DFT results

## trigonal Ag2CdSTe in P3m1, trigonal
PET-OMat-S (machine-learned potential) results
lowest q = 0 optical phonon frequency ν_opt (minus sign if imaginary): 29.59 cm-1

## spinel ZnGa2O4 in Fd-3m, cubic, +0.5% (001) biaxial strain
PET-OMAD-S (machine-learned potential) results
volume: 10.4 Å³ per atom

## monoclinic Li2CrBr4 in C2/m, monoclinic
MGGAC results
magnetic moment per atom: 0.00 Bohr magnetons per atom

## monoclinic H4MnO2Cl2 in C2/m, monoclinic, uniaxially strained by -1.5% along [001]
HSE06 hybrid DFT results
remark: not the ground state
magnetic moment per atom: 0.56 Bohr magnetons per atom

## tetragonal Ca2TaO4 in I4/mmm, tetragonal, at the lattice parameters of Sr2TaO4
DFT (PBEsol) results
D(E) averaged from about 0.2 eV below to about 0.2 eV above E_F: 0.415 states/eV per atom

## Ru2VO6 in Cmmm
DFT-LDA results
remark: doubtful: it includes the strain energy of another functional's geometry
configurational energy (P42/mnm ordering taken as zero): 0.733 meV/atom

## tetragonal K2MnCl4Br2 in I4/mmm, tetragonal, uniaxially strained by +1.2% along [001]
DFT (PBEsol) results
a-axis lattice constant: 6.887 Å
c: 9.931 Å
mass density: 3.065 g/cm^3
mean nearest-neighbor separation: 2.557 Å
shortest Br–neighbor distance in the first coordination shell: 2.438 Å
longest Br bond length in the first coordination shell: 2.438 Å

## rhombohedral Bi3SbTe6 in R-3m, rhombohedral, P = 6 GPa
PBE0-1/3 results
calculated minimum direct energy gap: 1.202 eV

## tetragonal Zr2FeCo in P4/mmm, tetragonal
DFT (PBEsol) results
volume: 15.4 Å³ per atom

## monoclinic Mn3Cd11 in C2/m, monoclinic
SevenNet-l3i5 (machine-learned potential) results
lowest q = 0 optical phonon frequency ν_opt (minus sign if imaginary): 27.73 cm-1

## fcc Ir in Fm-3m
MS2 results
volume: 14.0 Å³ per atom
measured: volume 14.15 Å³/atom (diffraction)

## trigonal ordered InTe0.5Se0.5 in P3m1, trigonal, P3m1 configuration, 0% heteroatomic pairs
r2SCAN+D3(BJ) results
volume: 32.6 Å³ per atom